DFT results

Hf3Co2Ir2Si5 [Pmm2]; MACE-MPA-0 (machine-learned potential); mean atomic volume 16.5 Å^3/atom
PbBeSTe [I-4m2]; SevenNet-l3i5 (machine-learned potential); heat of formation -0.14 eV atom⁻¹
Mn3Cu5 intermetallic [P2/m]; MACE-MPA-0 (machine-learned potential); mean atomic volume 12.9 Å^3/atom
BaSiTe3 [C2/m]; PET-OMat-S (machine-learned potential); mean atomic volume 37.7 Å^3/atom
Nb3Au intermetallic [Pm-3n]; DFT (LDA); mean atomic volume 17.0 Å^3/atom; vs observed: volume = 17.56 Å³/atom (diffraction)
CdCu4S5 (cadmium copper sulfide) [I-4]; DFT-r2SCAN; density 4.697 g/cm³; average distance from each atom to its closest neighbor 2.265 Å; a-axis length 8.358 Å; cell parameter along the c axis 5.333 Å; average Cd-site bond length (4 nearest neighbors) 2.529 Å
Co5Cu2 intermetallic [C2/m]; SevenNet-0 (machine-learned potential); mean atomic volume 11.1 Å^3/atom
CaGeO4Sr [Cmcm]; DFT-HSE06 (remark: doubtful); hole effective mass (harmonic mean over directions) 1.305 m_e
AlAsIn2P2 [P3m1], biaxial ε∥ = +0.8%, (0001) plane; DFT-r2SCAN; mean atomic volume 25.0 Å^3/atom
Mn3Al5 intermetallic [Cmmm], biaxial ε∥ = +1.5%, (001) plane; DFT-r2SCAN; density of states N(E) averaged over approximately EF ± 0.4 eV 0.378 states/eV per atom; maximum local spin moment 3.035 μ_B
Al4As3In2P3 [P3m1], +1.5% biaxial strain parallel to (0001), zero out-of-plane strain; DFT-HSE06; conduction-band effective mass 0.35 m_e
Hf2TiVO8 (hafnium titanium vanadium oxide) [Pmm2]; LDA+U; net magnetic moment μ 0.08 μ_B/atom
Ba5AgZn4 intermetallic [P4/mmm]; WC; mean atomic volume 30.1 Å^3/atom
Pt5CuAl4 [P4/mmm]; DFT-PBEsol (remark: doubtful: the cell is unstable against strain in DFT); elastic tensor component C11 201.5 GPa; elastic tensor component C12 244.2 GPa; elastic tensor component C13 145.9 GPa; elastic tensor component C33 390.1 GPa; elastic tensor component C44 82.29 GPa
FeNi6Cu intermetallic [P4/mmm]; DFT (LDA); heat of formation -0.03 eV atom⁻¹
Ti3Pt4 intermetallic [I4/mmm]; DFT-r2SCAN; mean atomic volume 16.0 Å^3/atom
BaNiBr6 (barium nickel bromide) [R-3m]; DFT-PBEsol; heat of formation -1.09 eV atom⁻¹
B2 AuTi, at 2.5 GPa; MS0; density of states N(E) averaged over approximately EF ± 0.2 eV 0.675 states/eV per atom; average Fermi velocity 4.011 10⁵ m/s; spin polarisation near the Fermi level 12.32 %; maximum local spin moment 0.800 μ_B; vs observed: AuTi (orthorhombic Pmma) at ambient pressure: ordered moment = 0.15 μB (for Ti, neutron diffraction)
zinc-blende GaSb [F-43m], -0.8% biaxial strain in the (001) plane; PET-OMAD-S (machine-learned potential); mean atomic volume 28.3 Å^3/atom
K2PdHg2Cl8 [C2/m]; DFT-HSE06; computed band gap Eg 3.46 eV
Y2Pd3ZnSi4 [P-4m2], -1% biaxial strain in the (001) plane; OFR2; density of states N(E) averaged over approximately EF ± 0.2 eV 0.311 states/eV per atom; average in-plane stress (tensile positive) -0.316 GPa
AsP3S6 [P21/m]; rev-vdW-DF2; density 2.898 g/cm³; average distance from each atom to its closest neighbor 2.239 Å; a-axis length 10.60 Å; b 3.460 Å; cell parameter along the c axis 11.62 Å; conventional unit-cell parameter β 104.5 °
Cu6TaVTe8 (copper tantalum vanadium telluride) [P-4m2], biaxial ε∥ = +2%, (110) plane; DFT-r2SCAN; conduction-band effective mass 1.27 m_e
NbIrCu4 [F-43m]; PET-OMat-S (machine-learned potential); longitudinal acoustic velocity (polycrystalline average) 5.123 km s⁻¹; S-wave velocity of the polycrystalline material 2.698 km s⁻¹; Debye temperature (elastic) 382.3 K